Task: estimate the PBEsol+SOC result for Y2DySi6 [R-3m, #166].
Answer: magnetic moment 0.47 μ_B/atom

Q: What does HSE06 hybrid DFT give for MoKCs2BrF5 [I4mm, #107] (biaxial ε_∥ = +1.5%, (001) plane)?
A: The magnetic moment is 0.30 μ_B/atom.

Task: estimate the DFT (PBEsol) result for MnFeAl2 [Fm-3m].
Answer: magnetic moment 0.66 μ_B/atom
In the lab, MnFeAl2 (alloy, Pm-3m) shows a saturation moment per atom of 0.4725 μB (5 K, vibrating sample magnetometry).

Task: estimate the HISS result for Mg2Mn3O8 [P63mc].
Answer: magnetic moment 0.69 μ_B/atom

Q: What does HSE06 hybrid DFT give for PbVO2 [R-3m, #166] (-1% strain applied along the [11-20] axis)?
A: The magnetic moment is 0.48 μ_B/atom.

Task: estimate the r2SCAN meta-GGA result for Ga2Fe2Ge [C2/m, #12] (remark: not the ground state).
Answer: magnetic moment 0.86 μ_B/atom

Q: What does SCAN give for TaRuO4 [I4_1md, #109]?
A: The magnetic moment is 0.17 μ_B/atom.

Q: What does DFT (PBEsol) give for Cu3PdNi4 [R-3m]?
A: The magnetic moment is 0.23 μ_B/atom.

Task: estimate the HSE06+D3(BJ) result for VMo3S2Se6 [P3m1].
Answer: magnetic moment 0.08 μ_B/atom

Q: What does WC give for NiTa [P4/mmm, #123] (keeping the TaPt lattice)?
A: The magnetic moment is 0.00 μ_B/atom.

Q: What does BLYP give for CoMn3Ni4 [P4/mmm] (remark: not the ground state)?
A: The magnetic moment is 0.96 μ_B/atom.

Q: What does rVV10 give for MnMgSi [P4/nmm, #129] (remark: not the ground state)?
A: The magnetic moment is 0.57 μ_B/atom.